Calculated properties

- Cu3SSe2TaTe in Cm: r²SCAN atomic volume 23.1 Å³/atom
- CdK2S4Sn in I-4: optB88-vdW formation energy from the elements -1.02 eV/atom
- Cd3MgO4 in P-43m: HSE theoretical E_g 1.83 eV
- AgAlScZn in F-43m: r²SCAN (remark: doubtful: the average over energy may be far from the value at the Fermi level itself, and can even change the other way) DOS near E_F (about ±0.2 eV) 0.282 states/eV per atom
- 1T-tantalum diselenide, [11-20] axis strained uniaxially by +1.6%: rev-vdW-DF2 atomic volume 22.0 Å³/atom [measured: unstrained TaSe2 (P63/mmc): volume 21.75 Å³/atom (diffraction)]
- scheelite calcium tungsten oxide: r²SCAN theoretical smallest valence-to-conduction band gap at the same k-point 4.606 eV
- Al2CuRu in Cm: HSE theoretical E_g 0.00 eV
- Ti4W3Al in Pmmm: GGA-PBEsol DOS near E_F (about ±0.2 eV) 1.052 states/eV per atom, Hill-averaged shear modulus G_H 61.86 GPa, Young's modulus (Voigt–Reuss–Hill average) 166.3 GPa, Poisson's ratio (Hill) 0.344, isotropic aggregate V_P 5.043 km s⁻¹, S-wave velocity of the polycrystalline material 2.457 km s⁻¹
- barium molybdate in I41/amd: r²SCAN (remark: doubtful) lattice thermal conductivity in the c direction at 300 K 4.110 W/(m·K)
- H4PbNCl3 in R3: GGA-PBEsol hole effective mass (harmonic mean over directions) 0.449 m₀, Hill-averaged shear modulus G_H 6.60 GPa, Young's modulus (Voigt–Reuss–Hill average) 18.39 GPa, single-crystal elastic constant C11 35.38 GPa, single-crystal elastic constant C12 25.73 GPa
- AgAlGa4S8 in P-42m: GGA-PBEsol formation energy from the elements -0.71 eV/atom
- Hf6In3Nb2W in Cmmm: r²SCAN formation energy from the elements -0.19 eV/atom
- Mg2Cd2Se3Te in Cm: B1WC theoretical smallest valence-to-conduction band gap at the same k-point 0.826 eV
- HfZr3CN3 in Pm-3m: HSE theoretical E_g 0.00 eV
- Al2GaN6Sc3 in P-3m1: GGA-PBEsol hole effective mass (harmonic mean over directions) 0.637 m₀, Hill-averaged shear modulus G_H 138.7 GPa, Young's modulus (Voigt–Reuss–Hill average) 346.0 GPa, single-crystal elastic constant C11 457.6 GPa, single-crystal elastic constant C12 132.0 GPa
- GeHfZr in P4/nmm: MACE-MPA-0 (machine-learned potential) Hill-averaged shear modulus G_H 61.80 GPa, Young's modulus (Voigt–Reuss–Hill average) 157.0 GPa, single-crystal elastic constant C11 159.7 GPa, single-crystal elastic constant C12 105.4 GPa, single-crystal elastic constant C13 69.17 GPa, single-crystal elastic constant C33 220.0 GPa